C20H20S4Sn (I-4): calculated and measured properties

Volume: calculated: r²SCAN+rVV10 11.01 Å³/atom | measured: 11.41 Å³/atom (100 K, diffraction)